Calculated properties

With DFT-PBEsol, we obtain for beta-mercury(II) sulfide (space group F$\bar{4}$3m) (+0.75% biaxial strain in the (001) plane) an average volume per atom of 25.6 Å3/atom. When unstrained HgS (F-43m) is measured, the volume is 25.05 Å³/atom (diffraction).

Calculations on RbUO3Cl (space group P21/m) (+3% uniaxial strain along [100]) with DFT (r2SCAN) yield a lattice constant a of 7.624 Å, a b-axis length of 4.104 Å, a mass density of 5.224 g/cm^3, an average nearest-neighbor distance of 2.259 Å, a shortest Rb–neighbor distance in the first coordination shell of 2.912 Å and a maximum first-shell bond length around rubidium of 3.704 Å. When RbUO3Cl (P21/m) is measured, a = 7.36, b = 4.113, c = 8.556 Å (single crystal, 296 K, single-crystal X-ray diffraction, on the paper's own axes).

Calculations on uranium nickel antimonide (UNiSb$_{2}$) (space group P4/nmm) with MS0 (remark: not the ground state) yield a net magnetic moment μ of 0.46 μ_B/atom.

With hybrid DFT (HSE06), we obtain for scheelite lutetium vanadate (+2.25% shear strain between [001] and [100]) a calculated lowest direct band-gap energy E$_{dir}$ of 4.135 eV. Experiment gives unstrained LuVO4 (I41/amd) a band gap of 3.8 eV (single crystal).